CrNiO3 (R-3) was studied in HSE06 (remark: without LO-TO splitting), where its highest phonon wavenumber at q = 0 (without LO–TO splitting) equals 717 cm⁻¹.
As measured, In2O3 (R-3c) has a highest zone-centre phonon of 590 cm⁻¹ (the highest Raman-active mode, of Eg symmetry, at room temperature, by Raman scattering, on a powder). corundum-type In2O3 (R-3c) (-0.75% biaxial strain in the (11-20) plane) was studied in r2SCAN (remark: without LO-TO splitting), where its highest phonon wavenumber at q = 0 (without LO–TO splitting) equals 618 cm⁻¹.
Within GAM, ordered MgGe0.5Si0.5N2 (I-4) (remark: without LO-TO splitting) is found to have a highest phonon wavenumber at q = 0 (without LO–TO splitting) of 779 cm⁻¹.
Within PET-OMat-S (machine-learned potential), Ti2Co2Al (Immm) (remark: without LO-TO splitting) is found to have a highest phonon wavenumber at q = 0 (without LO–TO splitting) of 390 cm⁻¹.
BeHg3Te4 (P-4m2) was studied in PET-MAD-S 1.6 (machine-learned potential) (remark: without LO-TO splitting), where its highest phonon wavenumber at q = 0 (without LO–TO splitting) equals 406 cm⁻¹.
Within PBEsol, Sc3CoIn2 (P4/mmm) (ε_biax = -1.2% in the (110) plane) (remark: without LO-TO splitting) is found to have a highest phonon wavenumber at q = 0 (without LO–TO splitting) of 275 cm⁻¹.
Within r2SCAN, ordered GaP0.75As0.25 (P3m1) (ε_biax = -1% in the (11-20) plane) (remark: without LO-TO splitting) is found to have a highest phonon wavenumber at q = 0 (without LO–TO splitting) of 390 cm⁻¹.
Within EAM (force field), AuCu4 (I4/m) (remark: without LO-TO splitting) is found to have a highest phonon wavenumber at q = 0 (without LO–TO splitting) of 221 cm⁻¹.
MgInNO (Pmc21) was studied in r2SCAN (remark: without LO-TO splitting), where its highest phonon wavenumber at q = 0 (without LO–TO splitting) equals 598 cm⁻¹.
Within HSE06, ZnIn2Se4 (P-42m) (+2% (001) biaxial strain, out-of-plane dimension fixed) (remark: without LO-TO splitting) is found to have a highest phonon wavenumber at q = 0 (without LO–TO splitting) of 206 cm⁻¹.
Ca4TeSeF4 (Cmmm) (+3% (001) biaxial strain, out-of-plane dimension fixed) was studied in r2SCAN (remark: without LO-TO splitting), where its highest phonon wavenumber at q = 0 (without LO–TO splitting) equals 357 cm⁻¹.
Within r2SCAN, Li2CdI4 (P-42m) (ε_biax = +2.4% in the (001) plane) (remark: without LO-TO splitting) is found to have a highest phonon wavenumber at q = 0 (without LO–TO splitting) of 293 cm⁻¹.
Within PBEsol, Sc3Pt2Al (Immm) (remark: without LO-TO splitting) is found to have a highest phonon wavenumber at q = 0 (without LO–TO splitting) of 363 cm⁻¹.
ScCuSi (P63/mmc) (+0.8% biaxial strain in the (0001) plane) was studied in PBEsol (remark: without LO-TO splitting), where its highest phonon wavenumber at q = 0 (without LO–TO splitting) equals 354 cm⁻¹.
HfMoSn2S8 (C2/m) (at 0.5 GPa) was studied in PET-OMat-S (machine-learned potential) (remark: without LO-TO splitting), where its highest phonon wavenumber at q = 0 (without LO–TO splitting) equals 327 cm⁻¹.
VCr3 (Fm-3m) was studied in PET-OMAD-S (machine-learned potential) (remark: without LO-TO splitting), where its highest phonon wavenumber at q = 0 (without LO–TO splitting) equals 298 cm⁻¹.